compound  space group  case  method  volume per atom [Å³/atom]  experiment
tetragonal Ga4Pb4GeS12  P-42_1c  -  r2SCAN+rVV10  23  volume = 23.43 Å³/atom (293 K, diffraction)
tetragonal SnPb2SiSb4  I-4  at 3 GPa  TM  26  -
L12 FeNi3  -  -  PBEsol  11  volume = 11.14 Å³/atom (diffraction)
MgZr8  P6/mmm  -  PBEsol  22  -
tetragonal TiHfCa2O6  I4/m  at 6 GPa  r2SCAN  12  -
trigonal Zr3SSe2Te3  P3m1  -  BEEF-vdW  30  -
Ca4CdSn2  R-3m  at 8 GPa  r2SCAN  27  -
monoclinic BiAs2PSe2Te4  Pm  -  rev-vdW-DF2  28  -
rhombohedral NiPt3S8  R-3m  +2.4% biaxial strain in the (10-10) plane  HSE06+D3  20  -
PdS2  Pnnm  -  PET-OMat-S (machine-learned potential)  18  PdS2 (Pbca): volume = 18.99 Å³/atom (diffraction)
cubic Y4NO3  Pm-3m  -  PBEsol  14  -
V3MnAl2C2  P3m1  -  PET-OMat-S (machine-learned potential)  12  -